r²SCAN+SOC run on LaAg3Al [Cm] (remark: doubtful: it relaxed to a cell whose proportions differ from the given one's by over 8%) finished: volume = 22.0 Å³ per atom
DFT-r2SCAN run on La₃Y₃Zn₃AlIn₂ [Imm2] finished: volume = 26.5 Å³ per atom
LAK run on CsK₂Br₃ [Immm], 4 GPa finished: volume = 34.0 Å³ per atom
PET-OMat-S+D3(BJ) (machine-learned potential) run on SnSi4C5 [R3m] finished: volume = 11.3 Å³ per atom
DFT-HSE06 run on BaZn2Ni [R3m] finished: volume = 23.2 Å³ per atom
DFT-PBEsol run on TaAlRu₃ [Cmcm] finished: volume = 14.3 Å³ per atom
PET-OMAD-S (machine-learned potential) run on CaPdAu₄ [F4̄3m] finished: volume = 18.7 Å³ per atom
DFT-HSE06 run on Ti2CuAl3 [P3m1] finished: volume = 15.9 Å³ per atom
SCAN+rVV10 run on BaSrBiF [P4/nmm] finished: volume = 32.1 Å³ per atom
DFT-HSE06 run on ScCuAg2 [P4mm] finished: volume = 17.5 Å³ per atom
DFT-PBEsol run on W₂Mo₄RuRh [Pmmm] finished: volume = 15.1 Å³ per atom
DFT-r2SCAN run on Sb4Al3PAs6 [R3m] finished: volume = 30.3 Å³ per atom
DFT-r2SCAN run on La4SnSe2S [I4/mmm] finished: volume = 29.7 Å³ per atom
DFT-PBEsol run on Mg₂SeTe [R3̄m], biaxially strained by -2.4% in the (0001) plane finished: volume = 22.2 Å³ per atom
PET-MAD-S 1.6 (machine-learned potential) run on B20 nickel monosilicide, -1.2% uniaxial deformation along [001] finished: volume = 11.2 Å³ per atom [experimental value: unstrained NiSi (Pnma): volume 12.10 Å³/atom (diffraction)]
DFT-r2SCAN run on KAlGeO₄ [I4̄] finished: volume = 16.1 Å³ per atom
PET-MAD-S 1.6 (machine-learned potential) run on Hf₂C [P3̄m1] finished: volume = 16.2 Å³ per atom
SevenNet-l3i5 (machine-learned potential) run on SrZrPd2 [P4/mmm] finished: volume = 22.4 Å³ per atom
DFT-HSE06 run on Pt4Ag3 [I4/mmm] finished: volume = 16.0 Å³ per atom
DFT-PBEsol run on Hf₄AgZn [P4/mmm] finished: volume = 19.5 Å³ per atom
r²SCAN+D3(BJ) run on Hf4S5Te3 [Pm], -0.8% uniaxial strain along [100] finished: volume = 25.8 Å³ per atom
DFT (LDA) run on Cs₂SnCl₂I₂ [I4/mmm] finished: volume = 38.6 Å³ per atom
optB88-vdW run on ZrPt2Zn [Fm-3m] finished: volume = 16.9 Å³ per atom
DFT-r2SCAN run on FeRhNi₄ [Amm2] finished: volume = 11.4 Å³ per atom